Calculated properties

crystal	space group	expt.	method	result
cubic cesium mercury telluride Cs2HgTe	#225	-	r2SCAN+rVV10	energy of formation -0.94 eV per atom
tetragonal Li4SeS2	#99	-	r²SCAN	energy of formation -1.18 eV per atom
monoclinic KNO2	#14	-	r²SCAN	net moment 0.00 μB per atom
monoclinic sodium iron palladium oxide NaFePd2O6	#11	-	r2SCAN+U	density 4.94 g/cm³
monoclinic Bi2OCl2F2(2 0 -1) surface	#12	-	r2SCAN+rVV10	surface energy 0.24 J/m²
orthorhombic Pd-Bi compound PdBi	#63	PdBi (P63/mmc): volume 22.04 Å³/atom (diffraction)	r²SCAN	volume 21.5 Å³ per atom
L12 Mg3Sn	-	-	r²SCAN	energy of formation -0.14 eV per atom
NiAsP	Pmn21	-	GGA-PBE	volume 15.3 Å³ per atom
tetragonal copper bromide CuBr2	#82	CuBr2 (C2/m): volume 25.58 Å³/atom (293 K, diffraction)	rev-vdW-DF2	volume 29.0 Å³ per atom
monoclinic AcGeN	#12	-	r2SCAN+rVV10	energy of formation -0.90 eV per atom
orthorhombic rubidium gold telluride RbAuTe	#51	-	r²SCAN	density 5.76 g/cm³; energy above competing phases 12 meV/atom; cohesive energy 2.92 eV/atom
monoclinic NiTeO4	#13	-	r²SCAN	density 6.44 g/cm³; energy above competing phases 10 meV/atom; cohesive energy 4.16 eV/atom